How well do first-principles methods describe Nb2SnC MAX phase?

Lattice constant c
- calculated, PBE: 13.89 Å
- calculated, rVV10: 13.96 Å
- calculated, rev-vdW-DF2: 13.79 Å
- calculated, PBEsol: 13.75 Å
- calculated, AM05: 13.77 Å
- calculated, PBE0: 13.7 Å
- calculated, HSEsol: 13.62 Å
- calculated, MS2: 13.85 Å
- calculated, revPBE: 13.98 Å
- calculated, HSE06: 13.71 Å
- calculated, r2SCAN: 13.78 Å
- calculated, optB88-vdW: 13.79 Å
- calculated, BLYP: 13.94 Å
- calculated, LDA: 13.65 Å
- lab: 13.802 Å

Thermal expansion at 300 K
- calculated, PET-OMAD, quasi-harmonic to first order (on a structure that the potential relaxed and DFT didn't), by a learned potential: 7.7 10⁻⁶/K
- calculated, r2SCAN, quasi-harmonic to first order: 7.6 10⁻⁶/K
- calculated, PBEsol, fully quasi-harmonic: 7.2 10⁻⁶/K
- calculated, PBEsol, quasi-harmonic to first order: 6.9 10⁻⁶/K
- calculated, r2SCAN: 7.6 10⁻⁶/K
- lab: 9.3 10⁻⁶/K (average over a and c axes, high-temperature diffraction)

Debye temperature
- calculated, r2SCAN: 420 K
- lab: 324 K (calorimetric, heat capacity at 4-15 K)
- lab: 380 K (211 MAX phase, calorimetric)